Computed values

Task: estimate the PET-OMat-S (machine-learned potential) result for trigonal ScLuO3 (scandium lutetium oxide) [P3m1, trigonal] (-3% uniaxial strain along [1-100]).
Answer: energy relative to the unstrained cell -0.535 meV/atom and uniaxial stress, positive in tension -0.304 GPa

Q: What does RPBE give for hexagonal Ni-Co-In compound NiCoIn [P6_3/mmc, hexagonal] (remark: doubtful)?
A: The volume is 15.0 Å³ per atom.

When InSb (F-43m) is measured, the Vickers hardness is 2.2 GPa (sphalerite, 50 g load), the longitudinal speed of sound is 3.59 km/s (293 K), the transverse speed of sound is 1.91 km/s (293 K) and the Debye temperature is 203 K.
Task: estimate the PET-MAD-S 1.6+D3(BJ) (machine-learned potential) result for zinc-blende InSb [F-43m].
Answer: Vickers hardness (empirical estimate) 3.202 GPa, longitudinal speed of sound in a polycrystal 3.592 km/s, transverse speed of sound in a polycrystal 1.927 km/s and elastic Debye temperature 197.0 K

Q: What does GGA-PBEsol give for monoclinic Pd-Ni compound PdNi2 [C2/c, monoclinic] (-1.6% biaxial strain in the (010) plane)?
A: The longest distance from Ni to its first shell of neighbours is 2.682 Å and the strain normal to the (010) plane is 1.519 %.

Q: What does r2SCAN+rVV10 give for W3Al [Immm]?
A: The density of states within about 0.2 eV of the Fermi level is 0.609 states/eV per atom and the mean Fermi velocity is 4.271 10⁵ m/s.

Q: What does r²SCAN give for monoclinic Ge11Si [Cm, monoclinic]?
A: The formation energy is 0.01 eV per atom.

Task: estimate the GGA-PBE result for MgCd2Zn2O5 [C2/m] (remark: doubtful: the gap is so narrow that the bands may be inverted).
Answer: hole mass (harmonic mean over directions) 1.132 m_e

Q: What does MACE-MPA-0 (machine-learned potential) give for cubic ordered Ba0.5Sr0.5NbO3 [Fm-3m, cubic]?
A: The lowest optical phonon at the zone centre (negative if imaginary) is -51.09 cm⁻¹.

Task: estimate the GFN1-xTB (tight binding) result for tetragonal Si2C3 [I-4m2, tetragonal] (+2.4% uniaxial strain along [001]).
Answer: calculated smallest direct gap 2.474 eV

Task: estimate the GGA-PBEsol result for cubic Mo-Pt-Al compound Mo6PtAl [Pm-3, cubic].
Answer: shear modulus (Hill average) 129.1 GPa, Young's modulus (Hill average) 333.6 GPa, elastic constant C11 513.5 GPa, elastic constant C12 144.3 GPa and elastic constant C44 101.3 GPa

Task: estimate the GGA-PBEsol result for orthorhombic V-W compound VW [Cmmm, orthorhombic].
Answer: lattice constant a 3.075 Å, lattice constant b 4.401 Å, lattice constant c 4.258 Å, density 13.53 g/cm³ and mean distance to the nearest neighbour 2.626 Å

Experimentally, unstrained WP2 (C2/m) has a volume of 14.60 Å³/atom (diffraction).
Q: What does GGA-PBEsol give for monoclinic WP2 (tungsten diphosphide) [C2/m, monoclinic] (+0.5% biaxial strain in the (010) plane)?
A: The volume is 14.6 Å³ per atom.

Task: estimate the PET-MAD-S 1.6 (machine-learned potential) result for trigonal TaSi3C2Ge2 [P3m1, trigonal].
Answer: elastic constant C11 207.3 GPa, elastic constant C12 118.1 GPa, elastic constant C13 113.0 GPa, elastic constant C33 112.4 GPa and elastic constant C44 -96.14 GPa

Task: estimate the GGA-PBE result for rhombohedral La-Fe-Co compound La5Fe6Co13 [R-3m, rhombohedral].
Answer: net magnetic moment 1.22 μB per atom

Task: estimate the rev-vdW-DF2 result for trigonal FeBN2 [P-3m1, trigonal].
Answer: formation energy -0.47 eV per atom

Q: What does GFN1-xTB (tight binding) give for hexagonal boron nitride (+1.5% uniaxial strain along [1-100]) (remark: doubtful)?
A: The hole mass (harmonic mean over directions) is 1.265 m_e.

Q: What does GGA-PBEsol give for dhcp aluminum (remark: doubtful)?
A: The mean Fermi velocity is 13.02 10⁵ m/s.

Q: What does GGA-PBEsol give for monoclinic ordered PtNiGe0.5Si1.5 [Pm, monoclinic]?
A: The lattice constant a is 5.399 Å, the lattice constant b is 3.517 Å, the lattice constant c is 5.801 Å, the density is 10.02 g/cm³, the mean distance to the nearest neighbour is 2.372 Å and the β of the conventional cell is 90.51 °.

Task: estimate the r2SCANh result for tetragonal ordered Hf0.25Zr0.75O2 [P-4m2, tetragonal].
Answer: calculated band gap 5.54 eV

Task: estimate the GGA-PBEsol result for C [Fd-3m] (+0.5% biaxial strain in the (111) plane).
Answer: energy relative to the unstrained cell 1.044 meV/atom and mean in-plane stress, positive in tension 6.245 GPa

Experimentally, Si0.5Ge0.5 (diamond-type random alloy, Fd-3m) has a highest zone-centre phonon of 490 cm⁻¹ (film, 300 K, Raman scattering).
Q: What does PET-MAD-S 1.6 (machine-learned potential) give for zinc-blende Si0.5Ge0.5 (+2.4% biaxial strain in the (110) plane) (remark: without LO-TO splitting)?
A: The highest zone-center phonon frequency is 404 cm⁻¹.

Task: estimate the PET-OMAD-S+D3(BJ) (machine-learned potential) result for trigonal ordered In0.125Ga0.625Al0.25Te [P3m1, trigonal].
Answer: formation energy -0.24 eV per atom

Task: estimate the PET-OMAD-S (machine-learned potential) result for Au4InSb [R3] (remark: without LO-TO splitting).
Answer: highest zone-center phonon frequency 176 cm⁻¹

Task: estimate the GGA-PBE result for orthorhombic IrNiSi2 (iridium nickel silicide) [Pmm2, orthorhombic].
Answer: density of states within about 0.2 eV of the Fermi level 0.287 states/eV per atom and mean Fermi velocity 5.414 10⁵ m/s